zinc-blende ZnS: theory against experiment

### Density
| source | value | notes |
|---|---|---|
| HSE06+D3 | 4.2 g/cm³ | calculated |
| DFT-PBEsol | 4.211 g/cm³ | calculated |
| r2SCAN+rVV10 | 4.18 g/cm³ | calculated |
| HSEsol | 4.19 g/cm³ | calculated |
| optB86b-vdW | 4.1 g/cm³ | calculated |
| DFT-r2SCAN | 4.13 g/cm³ | calculated |
| r2SCANh | 4.13 g/cm³ | calculated |
| DFT-PBE | 4.009 g/cm³ | calculated |
| PBE+D3(BJ) | 4.162 g/cm³ | calculated |
| DFT-HSE06 | 4.05 g/cm³ | calculated |
| measured | 4.08 g/cm³ | cubic |

### Electron mass
| source | value | notes |
|---|---|---|
| AM05 | 0.174 m_e | calculated |
| SCAN | 0.188 m_e | calculated |
| PBE+D4+U | 0.195 m_e | calculated |
| WC | 0.166 m_e | calculated |
| DFT-PBEsol | 0.169 m_e | calculated |
| r2SCAN+rVV10, without spin-orbit coupling, over all directions | 0.2 m_e | calculated |
| DFT-HSE06 | 0.196 m_e | calculated |
| TASK | 0.239 m_e | calculated |
| TPSS | 0.179 m_e | calculated |
| DFT-PBE | 0.169 m_e | calculated |
| DFT-r2SCAN | 0.196 m_e | calculated |
| HSE06 with spin-orbit coupling where it matters, over all directions | 0.21 m_e | calculated |
| revPBE | 0.178 m_e | calculated |
| DFT (LDA) | 0.169 m_e | calculated |
| measured | 0.34 m_e | cubic |
| measured | 0.2 m_e | infrared cyclotron resonance in pulsed fields |
| measured | 0.3 m_e | zincblende, 298 K |

### TO phonon
| source | value | notes |
|---|---|---|
| HSEsol | 284 cm⁻¹ | calculated |
| RPBE | 246 cm⁻¹ | calculated |
| vdW-DF2 | 235 cm⁻¹ | calculated |
| DFT-r2SCAN | 273 cm⁻¹ | calculated |
| DFT-HSE06 | 271 cm⁻¹ | calculated |
| r2SCAN+D4 | 279 cm⁻¹ | calculated |
| revPBE+D3 | 286 cm⁻¹ | calculated |
| revTPSS | 265 cm⁻¹ | calculated |
| DFT (LDA) | 291 cm⁻¹ | calculated |
| HSE06+D3 | 289 cm⁻¹ | calculated |
| PBE0 | 272 cm⁻¹ | calculated |
| DFT-PBEsol | 279 cm⁻¹ | calculated |
| DFT-PBE | 260 cm⁻¹ | calculated |
| rVV10 | 259 cm⁻¹ | calculated |
| measured | 271 cm⁻¹ | cubic, 298 K, Raman scattering |

### Shear modulus
| source | value | notes |
|---|---|---|
| SCAN | 36.5 GPa | calculated |
| DFT (LDA) | 37 GPa | calculated |
| DFT-HSE06 | 34.8 GPa | calculated |
| DFT-r2SCAN | 36 GPa | calculated |
| PBE+D3 | 33.3 GPa | calculated |
| DFT-PBE | 32.92 GPa | calculated |
| revTPSS | 31.4 GPa | calculated |
| PET-OMat-S+D3(BJ) (machine-learned potential) | 33.1 GPa | calculated |
| PBE0 | 35.1 GPa | calculated |
| DFT-PBEsol | 34.55 GPa | calculated |
| LAK | 34.6 GPa | calculated |
| SevenNet-0 (machine-learned potential) | 31.68 GPa | calculated |
| rev-vdW-DF2 | 33 GPa | calculated |
| SevenNet-l3i5 (machine-learned potential) | 29.79 GPa | calculated |
| measured | 31.2 GPa | β |
| measured | 31.5 GPa | sphalerite, 298 K |
| measured | 33 GPa | cubic, polycrystal, 293 K, isotropic average from single-crystal data |

### Lattice thermal conductivity at 300 K
| source | value | notes |
|---|---|---|
| Boltzmann equation in r2SCAN | 36 W/(m K) | calculated |
| Boltzmann equation in the hybrid HSE06, by the Boltzmann equation in HSE06 | 35.39 W/(m K) | calculated |
| PET-MAD-S 1.6 (machine-learned potential) | 44.78 W/(m K) | calculated |
| Boltzmann equation in the hybrid HSE06 | 35.5 W/(m K) | calculated |
| DFT-PBEsol | 41.39 W/(m K) | calculated |
| Boltzmann equation in PET-MAD, on a structure that the potential relaxed and DFT didn't, by the Boltzmann equation in a learned potential | 43.85 W/(m K) | calculated |
| Boltzmann equation in PBEsol | 40.9 W/(m K) | calculated |
| DFT-r2SCAN | 35.34 W/(m K) | calculated |
| Slack's formula on r2SCAN's elastic constants | 12.7 W/(m K) | calculated |
| PET-OMat-S+D3(BJ) (machine-learned potential) | 42.58 W/(m K) | calculated |
| PET-OMAD-S (machine-learned potential) | 44.22 W/(m K) | calculated |
| Boltzmann equation in r2SCAN+rVV10 | 38.6 W/(m K) | calculated |
| PET-OMAD-S+D3(BJ) (machine-learned potential) | 45.56 W/(m K) | calculated |
| PET-OMat-S (machine-learned potential) | 33.93 W/(m K) | calculated |
| measured | 0.264 W/(cm K), or 26.4 W/(m K) | thermal conductivity, zincblende, 273 K |
| measured | 0.27 W/(cm K), or 27 W/(m K) | thermal conductivity, cubic, 300 K |

### C44
| source | value | notes |
|---|---|---|
| rev-vdW-DF2 | 46.4 GPa | calculated |
| PET-OMAD-S (machine-learned potential) | 46.96 GPa | calculated |
| DFT-r2SCAN | 50.1 GPa | calculated |
| r2SCAN0 | 50.8 GPa | calculated |
| PET-MAD-S 1.6 (machine-learned potential) | 47.96 GPa | calculated |
| DFT-HSE06 | 48.5 GPa | calculated |
| PBE0 | 48.8 GPa | calculated |
| B3LYP | 47.8 GPa | calculated |
| PET-OMAD-S+D3(BJ) (machine-learned potential) | 47.21 GPa | calculated |
| revPBE | 44.3 GPa | calculated |
| DFT (LDA) | 51.81 GPa | calculated |
| DFT-PBEsol | 48.4 GPa | calculated |
| PET-OMat-S (machine-learned potential) | 46.44 GPa | calculated |
| revTPSS | 44.4 GPa | calculated |
| measured | 46.2 GPa | cubic ZnS structure |
| measured | 46.13 GPa | cubic, single crystal, 298 K, constant E |

### Electron mobility at 300 K
| source | value | notes |
|---|---|---|
| PBEsol on HSE06 bands with spin–orbit coupling | 459.4 cm²/(V s) | calculated |
| measured | 165 cm²/(V s) | zincblende, 300 K, intrinsic |

### Highest zone-center phonon (calculated without LO-TO splitting)
| source | value | notes |
|---|---|---|
| PBE0 | 272 cm⁻¹ | calculated |
| SevenNet-0 (machine-learned potential) | 233.3 cm⁻¹ | calculated |
| PET-OMat-S (machine-learned potential) | 259.5 cm⁻¹ | calculated |
| DFT-HSE06 | 271 cm⁻¹ | calculated |
| vdW-DF2 | 235 cm⁻¹ | calculated |
| DFT-PBE | 261.4 cm⁻¹ | calculated |
| DFT-PBEsol | 280.5 cm⁻¹ | calculated |
| DFT-r2SCAN | 273 cm⁻¹ | calculated |
| DFT (LDA) | 295.4 cm⁻¹ | calculated |
| BLYP+D3(BJ) | 279.1 cm⁻¹ | calculated |
| PET-MAD, harmonic, on a structure that the potential relaxed and DFT didn't | 277 cm⁻¹ | calculated |
| LAK | 270 cm⁻¹ | calculated |
| r2SCAN+D3 | 281 cm⁻¹ | calculated |
| Stillinger-Weber (force field) | 473.4 cm⁻¹ | calculated |
| measured | 277 cm⁻¹ | Raman scattering at room temperature |

### Debye temperature
| source | value | notes |
|---|---|---|
| DFT-HSE06 | 359 K | calculated |
| r2SCAN, from the elastic constants | 361 K | calculated |
| DFT-PBEsol | 356 K | calculated |
| DFT (LDA) | 366.6 K | calculated |
| rVV10 | 342 K | calculated |
| PBE0 | 361 K | calculated |
| vdW-DF2 | 334 K | calculated |
| B3LYP | 362 K | calculated |
| DFT-r2SCAN | 363 K | calculated |
| r2SCAN+D3 | 358 K | calculated |
| SCAN | 363 K | calculated |
| Stillinger-Weber (force field) | 286.8 K | calculated |
| CHGNet 0.3.0 (machine-learned potential) | 244.3 K | calculated |
| vdW-DF-cx | 346 K | calculated |
| measured | 315 K | zincblende |

### Lattice constant a
| source | value | notes |
|---|---|---|
| PBE0 | 5.421 Å | calculated |
| OFR2 | 5.357 Å | calculated |
| optB88-vdW | 5.433 Å | calculated |
| DFT-r2SCAN | 5.387 Å | calculated |
| DFT (LDA) | 5.297 Å | calculated |
| r2SCAN+D3 | 5.362 Å | calculated |
| HSE06+D3 | 5.359 Å | calculated |
| DFT-PBEsol | 5.357 Å | calculated |
| optB86b-vdW | 5.403 Å | calculated |
| BLYP | 5.542 Å | calculated |
| DFT-HSE06 | 5.425 Å | calculated |
| r2SCAN0 | 5.393 Å | calculated |
| HSEsol | 5.366 Å | calculated |
| DFT-PBE | 5.445 Å | calculated |
| measured | 5.436 Å | β (zincblende) |
| measured | 5.409 Å | sphalerite, 298 K |
| measured | 5.423 Å | zincblende, 298 K |
| measured | 5.43 Å | zinc blende |